Computed values

## Cd2ZnSe3 (Imm2)
r2SCAN+rVV10 results
density: 5.56 g/cm^3
decomposition energy ΔEd (compound minus competing phases): 8 meV per atom
atomization energy per atom: 2.83 eV atom⁻¹

## L21 Co2MnAl, (210) slab
r²SCAN results
surface energy γ: 2.41 J m⁻²

## PbSn4Te5 (I4/mmm), (110) slab
r2SCAN+rVV10 results
surface energy γ: 0.30 J m⁻²

## Ba2AgTeO6 (I4/m)
r²SCAN results
volume: 14.7 A^3/atom

## MgNi4Pt (F-43m), (100) slab
r²SCAN results
surface energy γ: 1.91 J m⁻²

## Pd2InAs (P21/c), (010) slab
r²SCAN results
vacuum work function: 4.52 eV

## La5V2O12 (C2)
r2SCAN+U results
remark: the magnetic order is undecided
maximum local moment m_max: 0.75 μB
saturation magnetisation μ_0M_s: 0.04 T
lowest energy among non-FM spin configurations, referenced to FM: 0.0 meV per magnetic atom

## Mo4BeC2 (Cmcm)
r²SCAN results
solar absorption efficiency of a flat surface: 39 %
visible light transmission (VLT) at 10 nm film thickness: 19 %
negative of the ratio of the real to the imaginary part of the permittivity at 633 nm: 0.00
reflectance (633 nm): 58 %
reflectance difference between polarizations at 633 nm: 9 points
mean interband contribution to Im ε between 800 and 2500 nm: 48.2

## Ge3As2P (C2/m)
r2SCAN's bands fitted to HSE06's (with spin-orbit coupling) results
input bandgap (HSE06+SOC): 1.59 eV

## ZrCu4In (F-43m)
r2SCAN+rVV10 results
volume: 14.4 A^3/atom

## Ge3Te4 (R-3m), (0001) slab
r²SCAN results
surface energy γ: 0.06 J m⁻²

## Hg2CdS3 (Cc)
r²SCAN results
κph,a (300 K, r2SCAN BTE): 0.54 W/(m K)
κ_lat,b (300 K, BTE, r2SCAN): 0.49 W/(m K)
c-axis κ_lat at room temperature from first-principles Boltzmann transport (r²SCAN): 0.65 W/(m K)
mean free path above which phonons carry half of the heat at room temperature (Boltzmann transport, r²SCAN): 6.8 nm
direction-averaged phonon thermal conductivity of the isotopically pure crystal at room temperature from the Boltzmann transport equation with r2SCAN: 0.57 W/(m K)
Γ_4ph/Γ_total of heat-carrying phonons at room temperature (r2SCAN, BTE): 34.4 %

## Sr5As2P6 (C2/m), temperature: 600, bands: hse06, carriers: holes, doping: 19
perturbation theory (r2SCAN) results
ε∞ used in AMSET: 8.6

## Ti4CN3 (R-3m)
r²SCAN results
minimum over directions of the r2SCAN phonon-limited resistivity ρ at room temperature: 17.25 μΩ-cm
resistivity anisotropy ρ_max/ρ_min (r2SCAN): 1.21
r2SCAN electron-phonon resistivity at 77 K in the Ziman approximation: 1.18 μΩ-cm
phonon-limited (1/ρ)(dρ/dT) at room temperature from r2SCAN: 0.454 % per K
r2SCAN Drude scattering time τ at room temperature: 6.7 fs
ħω_p (r²SCAN): 6.33 eV

## ordered Mg0.5Zn0.5Te (Pmn21)
r2SCAN+rVV10, harmonic results
r2SCAN minimum phonon frequency ω_min over cell-doubling modes (< 0 if imaginary): 24 cm⁻¹
frequency of the top phonon branch at Γ at the r2SCAN level, ignoring LO-TO splitting: 278 cm⁻¹
lowest Γ-point optical phonon frequency (r2SCAN, negative if imaginary): 46 cm⁻¹
mode-averaged phonon frequency ω_avg from the r2SCAN meta-GGA: 144 cm⁻¹
vibrational zero-point energy at the r²SCAN level: 26.8 meV per atom
r2SCAN ratio of the top to the bottom of the first phonon gap (1 if gapless): 1.22

## Cu5Sn2Te7 (C2)
r²SCAN results
shear modulus: 21 GPa
Young's modulus: 56 GPa

## BaBi2 (Cmcm)
r2SCAN, intrinsic part, bands filled at 300 K results
spin Hall conductivity σSH from the r2SCAN meta-GGA: 102 ħ/e S/cm
SHC for spin along the spin-current direction (r2SCAN): 164 ħ/e S/cm

## VCo (Fd-3m)
r²SCAN results
density: 7.72 g/cm^3
decomposition energy ΔEd (compound minus competing phases): 179 meV per atom
atomization energy per atom: 4.68 eV atom⁻¹
Fermi-level density of states: 1.03 per eV per atom

## Ti3Te2 (I4/mmm)
r2SCAN+rVV10 results
density: 6.01 g/cm^3
decomposition energy ΔEd (compound minus competing phases): 76 meV per atom
atomization energy per atom: 4.59 eV atom⁻¹
Fermi-level density of states: 0.68 per eV per atom

## K3MnO3 (P21/c)
r²SCAN results
density: 2.92 g/cm^3
decomposition energy ΔEd (compound minus competing phases): -28 meV per atom
atomization energy per atom: 3.76 eV atom⁻¹

## Cs3LuI6 (C2), (100) surface
r2SCAN+rVV10 results
remark: perhaps lowered by a distortion
surface energy γ: 0.13 J m⁻²

## La4Sn2O (I4/mmm)
r²SCAN results
ΔHf: -1.49 eV atom⁻¹

## Ag2CuSbO4 (P1)
HSE results
net spin moment: 0.00 μB per atom

## Hf2Ag (I4/mmm), (001) surface
r²SCAN results
surface energy γ: 1.46 J m⁻²

## MnFe14Al (Cmmm), (001) slab
r²SCAN results
surface energy γ: 2.22 J m⁻²

## CaMgSn (Pnma)
r²SCAN results
volume: 26.9 A^3/atom
expt.: volume 26.68 Å³/atom (diffraction)

## PbLu2Te4 (P2/m), temperature: 600, carriers: electrons, doping: 19
r2SCAN's bands with HSE06's correction to the gap (with spin-orbit coupling) results
theoretical band gap in the presence of spin-orbit coupling: 1.18 eV

## CaAgGe2 (Pnma)
r²SCAN results
Fermi velocity (RMS average): 5.93 10⁵ m/s
plasma frequency along the a axis: 3.07 eV
ωp,b: 4.43 eV
ωp,c: 2.03 eV

## Ti3Sb (Pm-3n)
GGA-PBEsol results
net spin moment: 0.00 μB per atom

## LaCoTeO6 (P-31c)
r2SCAN+U results
ΔHf: -2.06 eV atom⁻¹

## Mg(OH)Cl (P63mc), (20-21) slab
r2SCAN+rVV10 results
surface energy γ: 0.54 J m⁻²

## Na2AsTe3 (P21/c)
r2SCAN+rVV10 results
volume: 33.4 A^3/atom